Computed values

Calculations on ordered Ba0.5Sr0.25Ca0.25Se0.75S0.25 (P1, #1) with DFT (r2SCAN) yield an electron effective mass m* of 0.42 mₑ. Calculations on AlIn2N2Sb (Cm, #8) with hybrid DFT (HSE06) yield a calculated band gap of 0.0 eV. With DFT (r2SCAN), we obtain for Co substituting for W in D019 WIr3 (P63/mmc) (1 in 6) an energy of substitution of 1.3 eV. Calculations on ordered Sr0.5Ca1.5Si0.5Ge0.5 (Pm, #6) with LAK (remark: doubtful: it includes the strain energy of another functional's geometry) yield an E_f of -0.5 eV/atom. Calculations on Y3LuSc4In4O2 (Amm2, #38) with DFT (r2SCAN) yield a ρ_calc of 5.931 g cm⁻³, an average distance from each atom to its closest neighbor of 2.572 Å, a cell length a of 6.257 Å, a lattice parameter b of 6.257 Å, a lattice parameter c of 15.92 Å and an avg. NN distance (Y) of 2.633 Å. With hybrid DFT (HSE06), we obtain for a Ge-on-Ga substitution in In2GaP2Sb (Imm2, #44) (1 in 5) a calculated widest band gap in the vicinity of the Fermi level of 0.832 eV and a calculated E_LUMO − E_HOMO of 0.000 eV. With hybrid DFT (HSE06), we obtain for the (001) surface of ZrRh8Sb2 (Immm) (12.1 Å film) a calculated band gap of 0.0 eV. Calculations on InAlBSb3 (Imm2) with DFT-PBEsol yield a bulk modulus B_0 of 59 GPa. Calculations on TaRuCoGa (F-43m) with DFT (r2SCAN) yield an average DOS within approximately ±0.4 eV of the Fermi level of 0.363 states/eV per atom, a spin polarization P close to the Fermi level of 92.39 % and a maximum spin magnetic moment on a single atom of 1.141 μ_B. With DFT (r2SCAN), we obtain for neutral Ir on the Si site in iridium nickel silicide (Ir3NiSi2) (P-4m2, #115) (24-atom cell) a mean outward NN displacement Δr around the defect of 0.085 Å and a max. displacement of host atoms of 0.114 Å. With DFT (r2SCAN), we obtain for the (100) surface of TiCoAl (Cmcm) (7.7 Å film) an average DOS within approximately ±0.2 eV of the Fermi level of 0.479 states/eV per atom. With SevenNet-l3i5 (machine-learned potential), we obtain for yttrium nickel boride (Y2Ni3B6) (Cmmm, #65) an E_f of -0.6 eV/atom. With hybrid DFT (HSE06), we obtain for lead tin sulfide (Pb4SnS5) (I4/m, #87) a cell length a of 9.393 Å, a lattice parameter c of 5.937 Å, a ρ_calc of 7.024 g cm⁻³, an average distance from each atom to its closest neighbor of 2.942 Å and a shortest interatomic contact of 2.923 Å. Calculations on Be8PO7 (Cm, #8) (far pair) with r2SCAN0 (remark: doubtful: the moment doesn't fit the electron count, so bands are partly filled on this k-mesh) yield a calculated widest band gap in the vicinity of the Fermi level of 4.259 eV, a calculated E_LUMO − E_HOMO of 0.000 eV, a total spin magnetic moment of the cell of 1 μ_B and a maximum spin magnetic moment on a single atom of 0.182 μ_B. With r2SCAN+D3(BJ), we obtain for a two-dimensional crystal of tin zinc oxide (Sn2ZnO3) (Pmn21, #31) (2 layers) an energy of cleavage of 0.4 J/m^2. With DFT (r2SCAN), we obtain for VWGeSi3 (P4mm, #99) an average DOS within approximately ±0.2 eV of the Fermi level of 0.309 states/eV per atom. With HISS, we obtain for the La2AsSe (1 1 0) surface (P4/mmm, #123) (6.1 Å film) a workfunction of 2.6 eV. With optB88-vdW, we obtain for LaPSe (Pnma, #62) a calculated band gap of 0.5 eV. With DFT (r2SCAN), we obtain for B19 TiAu a cell length a of 4.607 Å, a lattice parameter b of 2.961 Å, a lattice parameter c of 4.941 Å, a ρ_calc of 12.06 g cm⁻³, an average distance from each atom to its closest neighbor of 2.831 Å and a shortest interatomic contact of 2.831 Å. When it is measured, a = 4.632, c = 4.886 Å (orthorhombic Pmma, 300 K, x-ray diffraction, on the paper's own axes). Calculations on a Bi-on-Mg substitution (site 2 of 2) in magnesium sulfide (MgS) (Pmmn, #59) (1 in 24) with r2SCAN+D4 yield a total spin magnetic moment of the cell of 1 μ_B. With PET-OMat-S+D3(BJ) (machine-learned potential), we obtain for the Ti-Au-Al compound TiAuAl (F-43m, #216) a volume per atom of 18 Å³/atom. Calculations on vanadium sulfide (V5S4) (I4/m, #87) with HISS yield an average DOS within approximately ±0.4 eV of the Fermi level of 0.316 states/eV per atom. Calculations on a sheet of MnSnS4 (P2/m) (1 layer) with rVV10 yield a net magnetization of 0.5 Bohr magnetons per atom. With DFT (LDA), we obtain for strontium nickel germanide (Sr2NiGe) (R3m, #160) an average DOS within approximately ±0.4 eV of the Fermi level of 0.854 states/eV per atom. Calculations on a Mn-on-Cd substitution (site 2 of 3) in ordered Cd0.75Hg0.25S (Pm, #6) (1 in 12) with DD-PBE0 yield a calculated widest band gap in the vicinity of the Fermi level of 1.661 eV, a calculated E_LUMO − E_HOMO of 1.661 eV, a total spin magnetic moment of the cell of 5 μ_B and a maximum spin magnetic moment on a single atom of 4.404 μ_B. With PET-OMat-S (machine-learned potential), we obtain for ordered Pt2Al1.5In1.5 (Cm, #8) a v_t (polycrystal) of 2.106 km/s and a Debye temperature from elastic constants of 266.3 K. Calculations on the (0 1 0) facet of Sr-Ag-In compound Sr2Ag2In (C2/c, #15) (6.1 Å film) with DFT-PBEsol yield an average distance from each atom to its closest neighbor of 2.921 Å, a distance between the top and bottom atomic planes of the slab of 4.968 Å and a shortest interatomic contact of 2.715 Å. With DFT (r2SCAN), we obtain for Al substituting for Ge in ZrGeSiN4 (I212121) (1 in 4) a calculated widest band gap in the vicinity of the Fermi level of 2.717 eV and a calculated E_LUMO − E_HOMO of 0.000 eV. Calculations on a two-dimensional crystal of titanium sulfide (TiS2) (P63mc, #186) (5 layers) with optPBE-vdW (remark: doubtful: the smearing may have much effect on the result) yield an E_vac − E_CBM of 6.0 eV. With DFT-PBEsol, we obtain for the (11-20) facet of tantalum vanadium gallium carbide (TaV3Ga2C2) (P3m1, #156) (4.4 Å film) an average DOS within approximately ±0.2 eV of the Fermi level of 0.608 states/eV per atom. With hybrid DFT (HSE06), we obtain for an Au-on-Mg substitution in akermanite Ca2MgSi2O7 (1 in 4) a calculated widest band gap in the vicinity of the Fermi level of 3.017 eV, a calculated E_LUMO − E_HOMO of 1.950 eV, a total spin magnetic moment of the cell of 1 μ_B and a maximum spin magnetic moment on a single atom of 0.411 μ_B. In experiments on undoped Ca2MgSi2O7 (P-421m), the optical gap is 7.0 eV (roughly, between 10 K and room temperature, from the excitation spectra of Eu²⁺). With DFT-PBEsol, we obtain for the (1 1 0) facet of La-Au-Ga compound La3AuGa2 (P4/mmm, #123) (7.9 Å film) an average DOS within approximately ±0.2 eV of the Fermi level of 0.944 states/eV per atom.